DFT results

| Compound | Space group | Case | Functional | Remark | Result | lab value |
|---|---|---|---|---|---|---|
| chi-WCo3 | - | NM calculation | LDA (VWN) | doubtful: the smearing may have much effect on the result | density of states within about 0.2 eV of the Fermi energy 1.003 states/eV per atom | - |
| Cd2HgZn2Se5 | R3m | - | GGA-PBEsol | - | formation energy per atom -0.5 eV atom⁻¹ | - |
| P2-type NaCoO2 | - | shear strain of +3% between the [1-100] and [0001] directions | B3PW91 | - | theoretical Eg 4.0 eV | - |
| TaMnNi5Rh | Pmmm | -0.8% uniaxial strain along [010] | GGA-PBEsol | - | average volume per atom 12 Å3/atom | - |
| ordered GaSc0.5Al1.5N2P | Cm | - | MACE-MPA-0 (machine-learned potential) | - | average volume per atom 15 Å3/atom | - |
| DyCuNiGe2 | I-4m2 | uniaxially strained by -4.5% along [100] | PBEsol+U+SOC | - | density of states within about 0.2 eV of the Fermi energy 0.421 states/eV per atom; highest spin moment of any atom 4.877 μ_B; magnitude of the largest atomic orbital magnetic moment 1.258 μ_B | - |
| MgMn4S3Se2 | R3m | - | PBEsol+DMFT | not the ground state | largest long-lived d-shell local moment in the paramagnetic state 4.810 μ_B; max. instantaneous d moment 4.830 μ_B | - |
| SbGaO3 | Cm | - | GGA-PBEsol | - | bulk modulus K 81 GPa | - |
| In3Al3P4As2 | P3m1 | +3% (0001) biaxial strain | GGA-PBEsol | - | hole effective mass (harmonic mean over directions) 0.205 m_e; strain-induced change in total energy 18.51 meV per atom; mean in-plane stress (negative in compression) 4.127 GPa | - |
| CO2 phase III | - | - | HISS | - | theoretical Eg 9.3 eV | - |
| HfS2Br2 | C2/m | +1.5% biaxial strain in the (001) plane | HSE06+D3 | - | theoretical smallest valence-to-conduction band gap at the same k-point 2.616 eV; strain-induced change in total energy 3.103 meV per atom; mean in-plane stress (negative in compression) 1.300 GPa | - |
| Cd3SnSe3Te | Amm2 | - | r2SCAN+rVV10 | - | theoretical Eg 0.0 eV | - |
| HfTiTl4Al6 | Fmm2 | - | r²SCAN | - | density of states within about 0.4 eV of the Fermi energy 0.434 states/eV per atom | - |
| Al3Se2S | C2/m | Immm configuration | r²SCAN | - | density of states within about 0.4 eV of the Fermi energy 0.369 states/eV per atom | - |
| TiSeS4 | P2/m | -1.2% biaxial strain in the (100) plane | PET-OMAD-S+D3(BJ) (machine-learned potential) | - | average volume per atom 18 Å3/atom | - |
| Be2IrZnO6 | R-3 | - | MACE-MPA-0 (machine-learned potential) | - | softest optical mode frequency at q = 0 (negative if unstable) 139.5 cm^-1 | - |
| CrFeIr2 | Pmmm | +2% biaxial strain in the (001) plane | TM | doubtful | density of states within about 0.2 eV of the Fermi energy 0.965 states/eV per atom; average band velocity magnitude at EF 3.379 10⁵ m/s; spin polarization around the Fermi energy -12.32 %; highest spin moment of any atom 2.679 μ_B | - |
| Y3Mn4Ge4 | Immm | - | vdW-DF2 | - | magnetization M 1.0 μB/atom | - |
| Hf3Nb3Pt2 | Pmm2 | uniaxially strained by -3% along [010] | PET-OMAD-S (machine-learned potential) | - | average volume per atom 18 Å3/atom | - |
| IrGa | Pnma | - | MS0 | - | average volume per atom 14 Å3/atom | IrGa (Pm-3m): volume 13.55 Å³/atom (diffraction) |
| NiVF6 | R-3 | - | r²SCAN | not the ground state | magnetization M 0.4 μB/atom | - |
| PtCu5 | P2/m | - | vdW-DF2 | without LO-TO splitting | top zone-centre optical mode 208 cm^-1 | - |
| HP1-SiS2 | P21/c | -2.4% uniaxial strain along [001] | GLLB-SC | - | electron effective mass m* 0.70 m_e | - |
| β-NbRu | - | - | rSCAN | - | average volume per atom 16 Å3/atom | volume 16.14 Å³/atom (diffraction) |
| MnCoPtAu6 | Cm | - | SevenNet-0 (machine-learned potential) | without LO-TO splitting | top zone-centre optical mode 156 cm^-1 | - |
| Ca2PbCl6 | P-31m | -0.75% (0001) biaxial strain | r2SCAN+D3(BJ) | - | theoretical smallest valence-to-conduction band gap at the same k-point 4.484 eV | - |
| NiPtPdCu | F-43m | - | AM05 | - | magnetization M 0.3 μB/atom | - |
| Ti2Mo8AlNi | P-1 | at a pressure of 6 GPa | HSE | - | density of states within about 0.4 eV of the Fermi energy 0.665 states/eV per atom | - |
| C8H8O2Se2 | P-1 | using the C8H8O2S2 cell parameters | HSE06+D3 | - | theoretical Eg 1.8 eV | - |
| Ta2Al3 | Cmcm | at 5 GPa | LDA | - | density of states within about 0.2 eV of the Fermi energy 0.565 states/eV per atom | - |
| VAu2 | Immm | - | PET-OMat-S (machine-learned potential) | not the ground state; doubtful: it relaxed to a cell whose proportions differ from the given one's by over 8% | formation energy per atom 0.0 eV atom⁻¹ | - |
| 2H-WTe2 | - | - | r2SCAN+rVV10 | - | cell parameter a 3.545 Å; lattice parameter c 14.24 Å; D_calc 9.405 g/cm3; mean NN distance 2.726 Å; distance from tellurium to the closest atom in its first coordination shell 2.726 Å; distance from Te to its farthest first-shell neighbor 2.726 Å | WTe2 (Pmn21): density 9.43 g/cm³ |